{"compound": "rock-salt CdS", "method": "r²SCAN", "volume per atom [Å^3/atom]": 20.3, "expt.": "CdS (F-43m): volume = 24.81 Å³/atom (diffraction)"}
{"compound": "SrScCu₁₀", "space_group": "P6/mmm", "system": "-1.5% uniaxial strain along [0001]", "method": "PET-OMat-S (machine-learned potential)", "volume per atom [Å^3/atom]": 14.9}
{"compound": "LiPN2", "space_group": "I-42d", "system": "-0.5% biaxial strain in the (001) plane", "method": "PET-MAD-S 1.6 (machine-learned potential)", "volume per atom [Å^3/atom]": 9.2, "expt.": "unstrained LiPN2 (I-42d): volume = 9.31 Å³/atom (diffraction)"}
{"compound": "w-BN", "space_group": "P6₃mc", "method": "r²SCAN", "volume per atom [Å^3/atom]": 5.9, "expt.": "BN (F-43m): volume = 5.91 Å³/atom (diffraction)"}